Simulation summary

C12H14Cl4N4O2Pt (P-1) | MN15 | computed smallest direct gap: 4.779 eV
MnO8Ta3 (Cm, no. 8), constrained to the V3MnO8 lattice | r²SCAN | computed band gap: 0.00 eV
FeHg5Zr6 (Immm, no. 71) | GGA-PBEsol | volume: 20.0 Å³ per atom
Au2Pd4Sn3 (P-1, no. 2) | r²SCAN (remark: doubtful: it includes the strain energy of another functional's geometry) | energy of formation: -0.28 eV per atom
BiLaS (P4/nmm, no. 129), biaxially strained by -1.6% in the (001) plane | GGA-PBEsol | energy relative to the unstrained cell: 9.173 meV/atom | mean in-plane stress, positive in tension: -3.377 GPa
Mn4Nb5Ru (P4/mmm, no. 123) | GGA-PBEsol (remark: doubtful: two programs disagree under PBEsol) | refractive index at 589 nm: 4.849 | extinction coefficient at 589 nm: 4.989
Al2Ga3N3As2 (C2) | AM05 (remark: doubtful) | hole mass (harmonic mean over directions): 1.407 m_e
VSiGe (P3112) | r²SCAN | density of states within about 0.2 eV of the Fermi level: 0.561 states/eV per atom
Br12OsS2 (C2/m, no. 12) | r2SCAN+rVV10 | hole mass (harmonic mean over directions): 2.522 m_e | largest spin moment on one atom: 1.301 μB
LaSn2TaO6 (Fm-3m) | LDA | hole mass (harmonic mean over directions): 0.437 m_e
FeNTi (P4/nmm, no. 129) | r²SCAN | transverse speed of sound in a polycrystal: 4.777 km/s | elastic Debye temperature: 718.4 K
Co2NiSc4Zn (R-3m, no. 166) | GGA-PBEsol | elastic constant C33: 180.9 GPa | elastic constant C44: 48.34 GPa | Poisson's ratio (Hill average): 0.318 | longitudinal speed of sound in a polycrystal: 5.627 km/s | transverse speed of sound in a polycrystal: 2.906 km/s | elastic Debye temperature: 388.6 K
PdS2V (P-6m2, no. 187) | HSE | lowest optical phonon at the zone centre (negative if imaginary): 116.5 cm⁻¹
Ba2GaO8Sc3 (P3, no. 143), constrained to the Ba2Al3GaO8 lattice | HSE | computed band gap: 4.83 eV
α-quartz GeO2, [0001] axis strained uniaxially by -3% | r²SCAN | volume: 13.4 Å³ per atom [measured: unstrained GeO2 (P3121): volume = 13.54 Å³/atom (298 K, diffraction)]
monoclinic C2Ca-III | GGA-PBEsol | volume: 15.7 Å³ per atom [measured: C2Ca (P-1): volume = 16.32 Å³/atom (diffraction)]
MnCo3Pt2Ni2 (P-4m2), at 8 GPa | GGA-PBEsol | computed band gap: 0.00 eV
Au3NbS3Se (R3m) | GGA-PBEsol (remark: doubtful) | lattice constant a: 8.389 Å | lattice constant c: 9.973 Å
In6SSe3Te2 (P3m1, no. 156) | HSE06+D3(BJ) | computed smallest direct gap: 0.939 eV | hole mass (harmonic mean over directions): 0.237 m_e
RbIn2TlSe4 (P-6m2) | PET-OMAD-S (machine-learned potential) | shear modulus (Hill average): 17.74 GPa | Young's modulus (Hill average): 46.58 GPa | elastic constant C11: 65.54 GPa | elastic constant C12: 32.81 GPa | elastic constant C13: 27.66 GPa | elastic constant C33: 66.34 GPa
F6K3Sc (I4/m, no. 87) | r²SCAN | volume: 17.2 Å³ per atom
CCrHfN (P21/c, no. 14) | r²SCAN | volume: 10.8 Å³ per atom
AgAl2LaPt2 (P-3m1, no. 164) | HSE | bulk modulus: 111 GPa
Ca3O8V2 (C2/m, no. 12), [010] axis strained uniaxially by -2.25% | GGA-PBEsol (remark: doubtful) | hole mass (harmonic mean over directions): 2.341 m_e